Computed values

We ran PBE on GeSi2C3 [P3m1, no. 156] and found that its bulk modulus is 199 GPa.

We ran PBE on beta-TaNO (-3.6% [001] uniaxial strain, lateral dimensions fixed) and found that its computed Eg (direct) is 1.997 eV. In the lab, unstrained TaNO (P21/c) shows a smallest direct gap of 2.67 eV (powder, optical).

We ran PET-MAD-S 1.6 (machine-learned potential) on Hf5ZrN6 [P2/m, no. 10] and found that its formation energy from the elements is -1.92 eV per atom.

When w-BN [P63mc] (+2% uniaxial strain along [0001]) is calculated with PBE0+D4, the computed Eg (direct) is 10.30 eV. As measured, BN (hexagonal (layered), P63/mmc) has a smallest direct gap of 6.42 eV (film, 300 K, photocurrent excitation spectroscopy).

When monoclinic NbTe2 [C2/m, no. 12] (pressurized to 3 GPa) is calculated with PBE+D3(BJ), the maximum first-shell Te–neighbour separation r_max is 2.861 Å and the ΔV/V is -4.854 %.

When NbRuNiSi2 [I-4m2] is calculated with PBE, the mean atomic volume is 14.0 Å3/atom.

We ran LDA on FePt2Ni [P4/mmm, no. 123] (remark: not the ground state) and found that its elastic constant C12 is 215.9 GPa, its elastic constant C13 is 210.8 GPa, its elastic constant C33 is 341.3 GPa, its elastic constant C44 is 135.0 GPa, its highest spin moment of any atom is 2.918 Bohr magnetons and its Poisson's ratio (Hill) is 0.317.

When LiMg2Mn3O8 [R3m, no. 160] (pressurized to 15 GPa) is calculated with PBEsol, the density of states within about 0.4 eV of the Fermi energy is 0.191 states/eV per atom, the spin polarisation near the Fermi level is -97.60 % and the highest spin moment of any atom is 2.453 Bohr magnetons.

We ran optB88-vdW on LiCH3O3 [Pna21] (-0.5% biaxial strain in the (001) plane) (remark: doubtful) and found that its orientationally averaged effective hole mass (harmonic average) is 5.248 m₀.

When a nanosheet of MnBi2S2Te2 is calculated with PBE (remark: doubtful), the IP is 4.37 eV.

When MnPO4 [Cmcm, no. 63] is calculated with SevenNet-0 (machine-learned potential) (remark: without LO-TO splitting), the top zone-centre optical mode is 972 1/cm.

When PdPtSbPb [P3m1, no. 156] is calculated with PBE, the ρ_calc is 11.88 g/cm^3, the mean NN distance is 2.778 Å, the unit cell dimension a is 4.247 Å, the lattice constant c is 5.639 Å and the mean distance d_avg of the 6 nearest atoms from the Pb site is 2.847 Å.

We ran PBE+D3(BJ) on SnGeSi2O8 [C2] (+1.6% uniaxial strain along [100]) and found that its mean atomic volume is 13.9 Å3/atom.

We ran PBE on TaZr2NbSi4 [Pmmm, no. 47] and found that its mean atomic volume is 17.0 Å3/atom.

When MgAgCu [Imma] (-2% uniaxial strain along [010]) is calculated with EAM (force field), the total energy per atom referenced to zero strain is 1.768 meV atom⁻¹ and the stress along the uniaxial loading direction (positive for tension) is -1.655 GPa.

When Sr2CaWO6 [Fm-3m, no. 225] is calculated with HSE06@PBE, the computed bandgap is 4.62 eV. In the lab, Sr2CaWO6 (double perovskite, P21/c) shows a band gap of 3.51 eV (powder, optical gap quoted from earlier work).

When MgZnO2 [P3m1, no. 156] ((10-10) biaxial strain, ε = +2%) is calculated with PBE, the lattice constant c is 5.312 Å, the ρ_calc is 4.033 g/cm^3, the mean NN distance is 2.006 Å, the shortest bond length from Zn to its first coordination sphere is 2.020 Å, the maximum first-shell Zn–neighbour separation r_max is 2.024 Å and the perpendicular strain ε⊥ along the (10-10) normal is -1.939 %.

We ran rev-vdW-DF2 on WMoTe4 [P-6m2] and found that its computed bandgap is 0.74 eV.

When Cd2HgTe3 [I-4m2] is calculated with PET-OMAD-S (machine-learned potential), the mean atomic volume is 34.4 Å3/atom.

When Ce2NAs [P3m1, no. 156] (with the lattice vectors of Y2NAs) is calculated with PBEsol (remark: doubtful), the density of states within about 0.2 eV of the Fermi energy is 1.980 states/eV per atom.

We ran MACE-MPA-0 (machine-learned potential) on TiWNbCo9 [P4mm, no. 99] and found that its lowest zone-center optical phonon frequency (negative if imaginary) is 98.82 1/cm.

When Ga2AlSb3 [I-4m2, no. 119] is calculated with HSE06@PBE, the computed Eg (direct) is 0.700 eV.

We ran PET-OMAD-S (machine-learned potential) on Sr2HgH6 [I4/mmm, no. 139] and found that its lowest zone-center optical phonon frequency (negative if imaginary) is -292.1 1/cm.

We ran PBE on TiSiC2 [P3m1, no. 156] (with the lattice vectors of ZrSiC2) (remark: doubtful) and found that its orientationally averaged effective hole mass (harmonic average) is 1.745 m₀.

When CuSbS2O8 [Pm, no. 6] is calculated with MACE-MPA-0 (machine-learned potential), the mean atomic volume is 14.0 Å3/atom.

When LuScSi2O7 [C2] (at 4 GPa) is calculated with HSE06 (remark: doubtful: the k-points may have missed a band edge, or a crossing of bands), the computed bandgap is 6.78 eV.

When MgZn2O3 [Cm] (+2% biaxial strain in the (001) plane) is calculated with PBE, the computed bandgap is 1.38 eV. As measured, MgZn2O3 (alloy, P63mc) has a band gap of 3.99 eV (film, optical transmission).

When BaCaTi2O6 [Amm2] is calculated with SevenNet-0 (machine-learned potential), the mean atomic volume is 12.7 Å3/atom.

We ran MACE-MPA-0+D3(BJ) (machine-learned potential) on ZrTiS4 [P-3m1] (remark: without LO-TO splitting) and found that its top zone-centre optical mode is 344 1/cm.

When LiMg2Pd [Fm-3m, no. 225] is calculated with r2SCAN, the ρ_calc is 4.039 g/cm^3, the mean NN distance is 2.786 Å, the unit cell dimension a is 6.434 Å and the mean distance d_avg of the 8 nearest atoms from the Pd site is 2.786 Å.

When Pb6S5Se [P-3m1, no. 164] ((0001) biaxial strain, ε = -1.2%) is calculated with RPBE, the computed bandgap is 0.42 eV.

We ran r2SCAN on cubic Rb3Bi (uniaxial [111] strain of +1.5%) and found that its unit cell dimension a is 9.034 Å, its ρ_calc is 4.193 g/cm^3, its mean NN distance is 3.896 Å, its shortest bond length from Bi to its first coordination sphere is 3.895 Å, its maximum first-shell Bi–neighbour separation r_max is 3.963 Å and its mean lateral strain ε_lat is -0.184 %. When unstrained Rb3Bi (Fm-3m) is measured, a = 8.98 Å (powder, X-ray diffraction). When unstrained Rb3Bi (cubic, Fm-3m) is measured, the density is 4.27 g/cm³ (X-ray density).